Simulation summary

We ran PBEsol+U on eskolaite (Cr₂O₃) (-3% biaxial strain parallel to (0001)) and found that its calculated smallest direct gap is 2.648 eV. Experiment gives Cr2O3 (corundum, R-3c) a smallest direct gap of 3.2 eV (film, 300 K, UV-Vis-IR absorption).
When GeSiO₄ (I4̄) (constrained to the SnSiO₄ lattice) is calculated with HSE06@PBE, the calculated smallest direct gap is 6.242 eV.
We ran DFT-r2SCAN on B1 LaAs (under 1 GPa pressure) (remark: doubtful: the gap is so narrow that the bands may be crossed or inverted) and found that its calculated smallest direct gap is 0.354 eV.
We ran PBE0@PBE on Ga₂BP₃ (Imm2) (under 5 GPa pressure) and found that its calculated smallest direct gap is 2.553 eV.